Simulation summary

ordered In0.5Al0.5As0.5Sb0.5 (P3m1, #156), under biaxial strain of +0.75% in the (10-10) plane; LDA; volume: 28 Å³/atom
VWN2 (Pmn21), +3% biaxial strain in the (001) plane; rev-vdW-DF2; density of states within about 0.2 eV of the Fermi level: 0.658 states/eV per atom
zinc-blende CdTe (F-43m); PBEsol; lattice constant a: 6.470 Å; density: 5.886 g/cm³; mean distance to the nearest neighbour: 2.802 Å [observed: a = 6.478 Å (zinc blende), density 5.86 g/cm³ (cubic)]
HgCePd (P-62m, #189); r2SCAN (remark: doubtful); magnetic moment: 0.3 μB/atom
MnVSb2Br2 (Pm, #6); LDA (remark: doubtful: the cell isn't fully relaxed); density of states within about 0.2 eV of the Fermi level: 0.769 states/eV per atom; spin polarisation near the Fermi level: 17.01 %; largest spin moment on one atom: 2.961 μB
Ni2SiAs (Pmn21); LDA; calculated band gap: 0.0 eV
TiMn4Al8 (I4/mmm, #139), strained +6.75% in shear between [110] and [001]; SevenNet-0 (machine-learned potential); energy relative to the unstrained cell: 7.396 meV/atom; shear stress: 2.367 GPa
ReO3 (P6322, #182), under biaxial strain of -1.5% in the (0001) plane; RPBE; volume: 12 Å³/atom [observed: unstrained ReO3 (Pm-3m): volume 13.02 Å³/atom (diffraction)]
TaSnSe4 (P2/m, #10); PBE; density of states within about 0.2 eV of the Fermi level: 0.415 states/eV per atom
YAlN2 (R-3m, #166); PBE; calculated smallest direct gap: 2.133 eV
Hf2S3Te (P3m1); vdW-DF-C09; volume: 23 Å³/atom
B2AlAsSb2 (P3m1); PBE+D3(BJ); hole mass (harmonic mean over directions): 0.234 m_e
In2NP (P3m1, #156); PBE; bulk modulus: 76 GPa
S (P3121, #152), under biaxial strain of +2.25% in the (0001) plane, other dimensions fixed; PBE+D3(BJ); mean distance to the nearest neighbour: 2.076 Å; shortest distance from S to its first shell of neighbours: 2.076 Å; longest distance from S to its first shell of neighbours: 2.076 Å
ZrMn6Ge6 (P6/mmm, #191); PBE; largest spin moment on one atom: 2.140 μB [observed: ordered moment 2.15 μB (for Mn, 2 K, neutron powder diffraction)]
HfSn3S8 (P-4m2, #115), at 4.5 GPa; HSE03; calculated band gap: 0.2 eV
PtAu (P4/mmm), +1% biaxial strain in the (110) plane, other dimensions held; EAM (force field); lowest optical phonon at the zone centre (negative if imaginary): 92.09 cm⁻¹
KScHf2O6 (I-42m, #121); PBEsol; volume: 13 Å³/atom
Pu2C3-type La2C3; MACE-MPA-0 (machine-learned potential); volume: 17 Å³/atom [observed: volume 17.14 Å³/atom (diffraction)]
TiSiC2 (P3m1, #156), under biaxial strain of +2% in the (0001) plane; r2SCAN (remark: without LO-TO splitting); highest zone-center phonon: 828 cm-1
ordered ZnSn0.5Si0.5O3 (R3, #146), under biaxial strain of +3% in the (11-20) plane, other dimensions fixed; r2SCAN; electron effective mass: 0.25 m_e
W2MoGeSi5 (Cm), +3% biaxial strain in the (100) plane; r2SCAN; longest distance from Mo to its first shell of neighbours: 2.701 Å; strain normal to the (100) plane: -0.882 %
ordered AlTe0.25Se0.5S0.25 (P3m1, #156); PBE+D3(BJ); hole mass (harmonic mean over directions): 0.309 m_e
cubic SrVO3 (Pm-3m, #221), under biaxial strain of -0.5% in the (110) plane; PBE (remark: doubtful); spin polarisation near the Fermi level: 16.03 %; largest spin moment on one atom: 0.329 μB